ThSnS3 (P21/m) by r2SCAN -> computed lowest direct band-gap energy E_dir 1.283 eV
C4H8N2O2Se (P-1), +1% biaxial strain in the (010) plane by PBEsol+D3(BJ) -> harmonic mean of the directional hole effective masses 4.499 m₀
CH8N4O4S (P-1), at 2 GPa by rVV10 -> computed band gap 5.10 eV
Sn4TiS8Se2 (C2/m) by r2SCAN+D3(BJ) -> harmonic mean of the directional hole effective masses 0.443 m₀
ordered SrMg0.25Zn0.75 (I4/mmm) by HSE06 -> computed band gap 0.00 eV
tetradymite (Bi2STe2) (R-3m) by SCAN (remark: doubtful: it includes the strain energy of another functional's geometry) -> E_form -0.22 eV/atom
AlGa3NP3 (R3m) by PET-MAD-S 1.6 (machine-learned potential) -> K0 94 GPa
BaHfSe3 (P63/mmc), on the lattice of BaTiSe3 by LDA (remark: doubtful) -> D(E) averaged from about 0.2 eV below to about 0.2 eV above EF 0.248 states/eV per atom
AlIr2Mn (P4/mmm) by PET-OMat-S (machine-learned potential) -> V/N 13.8 Å^3/atom
Ge5C3 (P-43m) by LDA -> E_form 0.63 eV/atom
W5Ti4Ta (P4/mmm) by HSE06 -> E_form 0.15 eV/atom
ordered HgSi0.25Ge0.75 (R3m) by WC -> computed band gap 0.00 eV
SnK2Br6 (I4/m), on the lattice of K2GeBr6 by HSEsol -> computed band gap 2.67 eV
C20H16Br2 (P-1), -1.6% biaxial strain in the (001) plane by r2SCAN+rVV10 -> computed lowest direct band-gap energy E_dir 3.372 eV
CuAg (P4/mmm), -1.5% uniaxial strain along [110] by PBEsol -> D(E) averaged from about 0.2 eV below to about 0.2 eV above EF 0.282 states/eV per atom, average vF 10.09 10⁵ m/s, elastic strain energy 0.600 meV/atom, stress along the uniaxial loading direction (positive for tension) -1.051 GPa
Hf2Cu2PbSiAs2 (P-4m2) by HSE06 -> V/N 17.4 Å^3/atom
ZnCdTl2F6 (Fm-3m) by PET-MAD-S 1.6 (machine-learned potential) (remark: without LO-TO splitting) -> maximum zone-center phonon frequency (no LO-TO splitting) 500 cm⁻¹
Pt5Ta4 (I4/mmm) by SCAN -> D(E) averaged from about 0.2 eV below to about 0.2 eV above EF 0.934 states/eV per atom
Mn3TaZr2 (P4/mmm) by r2SCAN (remark: doubtful: the cells may be in different spin or electronic states, so their differences needn't come from the stated change) -> D(E) averaged from about 0.2 eV below to about 0.2 eV above EF 1.158 states/eV per atom
rhombohedral As2Te3, +2.25% biaxial strain in the (0001) plane, other dimensions held by PET-OMat-S+D3(BJ) (machine-learned potential) -> elastic strain energy 9.270 meV/atom, average in-plane stress (σxx + σyy)/2 (tensile > 0) 2.291 GPa
InScTe3 (Cmc21), -3% uniaxial strain along [100] by M08-HX -> computed lowest direct band-gap energy E_dir 3.674 eV
In2NP (P3m1), P3m1 order with 12% unlike pairs by PBEsol -> V/N 19.9 Å^3/atom
RuBi2 (Fm-3m) by LDA -> V/N 23.6 Å^3/atom
2H-AlCuO2, +1% biaxial strain in the (10-10) plane by HSE06 -> electron effective mass m* 0.65 m₀
Al2STe2 (Imm2) by PET-OMAD-S (machine-learned potential) -> VRH shear modulus G 17.80 GPa, Young's modulus E in the Hill approximation 43.10 GPa, Poisson's ratio (Voigt–Reuss–Hill average) 0.211, longitudinal sound velocity vl (polycrystalline) 3.474 km/s, polycrystalline transverse sound velocity 2.103 km/s, elastic-constant Debye temperature TD 227.5 K
C5H4N2O2 (P21/m), -1% uniaxial strain along [010] by HSE06+D3 -> maximum distance from N to its first-shell neighbors 1.332 Å, avg. transverse strain εT 0.012 %
V2Sr3Se7 (I4/mmm) by HSE06 -> computed band gap 0.00 eV
VTaCu6Te8 (P-4m2), +2% biaxial strain in the (110) plane by HSE06 -> electron effective mass m* 1.59 m₀
Mg14Si5O24 (Pbam), +2% biaxial strain in the (001) plane by PBEsol -> V/N 10.1 Å^3/atom; vs experiment: unstrained Mg14Si5O24 (Pbam): volume 9.72 Å³/atom (diffraction)
Hg2PbSiP4 (I-4) by PBEsol -> E_form 0.06 eV/atom
Ce2O2Cl5 (Cmmm) by MS0 -> D(E) averaged from about 0.2 eV below to about 0.2 eV above EF 0.735 states/eV per atom
Pd3RuGe2Si2 (P4mm) by PET-OMat-S (machine-learned potential) -> lowest optical phonon frequency at Γ (imaginary shown as negative) 75.33 cm⁻¹